At the DFT-PBEsol level, trigonal Cd2AsCl (space group P3m1) (under 6 GPa) shows a mean atomic volume of 23.7 Å³/atom.

At the PET-MAD-S 1.6 (machine-learned potential) level, tetragonal Cs2MgH2F2 (space group I4/mmm) (ε_[001] = -1.5%, uniaxial) shows a mean atomic volume of 18.6 Å³/atom.

At the DFT (r2SCAN) level, Hf3TiN4 (space group Pm-3m) (+1.5% biaxial strain in the (001) plane) shows a mean atomic volume of 11.3 Å³/atom.

At the PBEsol+D3(BJ) level, trigonal CaBe2CS (space group P3m1) shows a mean atomic volume of 12.2 Å³/atom.

According to PET-MAD-S 1.6 (machine-learned potential), InGaBi2 (space group R3m) has a mean atomic volume of 35.3 Å³/atom.

According to DFT (LDA), CdZn3S4 (space group P3m1) has a mean atomic volume of 19.8 Å³/atom.

At the DFT (r2SCAN) level, orthorhombic TiO2 (space group Pnma) shows a mean atomic volume of 16.4 Å³/atom. Experimentally, TiO2 (P42/mnm) has a volume of 10.39 Å³/atom (300 K, diffraction).

At the DFT-PBE level, ScInGaN3 (space group P3m1) shows a mean atomic volume of 14.2 Å³/atom.